| Formula | Space group | Theory | Result | experiment |
|---|---|---|---|---|
| L12 Mn3Ir | Pm-3m, #221 | BLYP | volume per atom 13.1 Å^3/atom | - |
| C15 ZrMo2 | Fd-3m | MS2 | isotropic shear modulus 60.3 GPa; tensile modulus (isotropic) 164 GPa; aggregate Poisson's ratio 0.363; elastic constant C11 268 GPa; elastic constant C12 167 GPa; elastic constant C13 167 GPa | shear modulus = 66.1 GPa (longitudinal and transverse sound velocities) |